Calculated properties

At the DFT (PBEsol) level, NiAs-type PtPb shows a mass per unit volume of 15.24 g/cm3, a mean nearest-neighbour distance of 2.785 angstrom, an a-axis lattice constant of 4.303 angstrom, a lattice constant c of 5.467 angstrom and a ⟨d⟩ from the Pb site to its 6 NNs of 2.836 angstrom. Measurements on it find a = 4.25, c = 5.46 Å (NiAs type (B8)).
At the DFT-LDA level, WVS2Se2 [No. 156] (remark: doubtful: it includes the strain energy of another functional's geometry) shows a heat of formation of -0.88 eV/atom.
According to r2SCAN meta-GGA, Nb2O5 [No. 59] has a mass per unit volume of 4.495 g/cm3, an a-axis lattice constant of 3.823 angstrom, a unit-cell parameter b of 12.92 angstrom, a lattice constant c of 3.977 angstrom and a ⟨d⟩ from the Nb site to its 6 NNs of 2.011 angstrom. In the lab, Nb2O5 (phase not stated) shows a density of 4.47 g/cm³ (theoretical (fully dense)).
At the rigid-ion Morse (force field) level, ordered BaZr0.5Ti0.5O3 [No. 123] (under biaxial strain of -2.4% in the (100) plane, other dimensions fixed) shows an E(ε) − E(0) of 22.03 meV/atom and a mean in-plane normal stress in the tension-positive convention of -11.37 GPa.
According to r2SCAN+D3(BJ), ordered In0.75Ga0.25Te [No. 156] (-2% (0001) biaxial strain) has an a-axis lattice constant of 4.167 angstrom, a lattice constant c of 17.86 angstrom, a mass per unit volume of 5.717 g/cm3, a mean nearest-neighbour distance of 2.736 angstrom, a smallest first-neighbour distance of gallium of 2.605 angstrom and a d_max from Ga to its first coordination shell of 2.699 angstrom.
At the MACE-MPA-0+D3(BJ) (machine-learned potential) level, LaGaO3 [No. 221] shows a V/N of 11.8 Å³/atom. In experiments on LaGaO3 (Pnma), the volume is 11.78 Å³/atom (diffraction).
At the PBE+D3(BJ) level, WVS4 [P-3m1] (-2% biaxial strain in the (0001) plane) shows a calculated E_gap of 0.00 eV.
At the DFT (PBEsol) level, LiInO2 [No. 141] shows a directional harmonic mean hole mass ⟨1/m_h*⟩⁻¹ of 1.017 m₀.
According to DFT (PBE), Ag2Cu2OS [No. 35] (-1% [100] uniaxial strain) has a CBM effective mass of 0.59 m₀.
According to r2SCAN meta-GGA, an isolated sheet of ordered ZrSe1.5S1.5 (remark: doubtful) has an ionization energy of 5.42 eV.
At the r2SCAN meta-GGA level, IrC [No. 62] shows a density of states N(E) averaged over approximately E_F ± 0.2 eV of 0.260 states/eV per atom.
According to MS2, InAl5As6 [No. 156] has a CBM effective mass of 0.33 m₀.
At the r2SCAN meta-GGA level, In2GaP3 [No. 9] (remark: doubtful: it includes the strain energy of another functional's geometry) shows a heat of formation of -0.41 eV/atom.
At the PW91 level, ZnMn2Se4 [No. 227] (+1% [001] uniaxial strain) shows a net magnetization of 1.13 μB per atom.
According to DFT (PBEsol), Co3Pt [Pm-3m] (at 15 GPa) has a min. optical phonon freq. at Γ (imag. as negative) of 142.7 cm^-1.
At the HSE06@PBE level, BiTeCl [No. 186] (under biaxial strain of +2% in the (0001) plane, other dimensions fixed) shows a calculated E_gap of 1.61 eV. As measured, unstrained BiTeCl (polar hexagonal layered, P63mc) has a band gap of 0.7 eV (optical spectroscopy).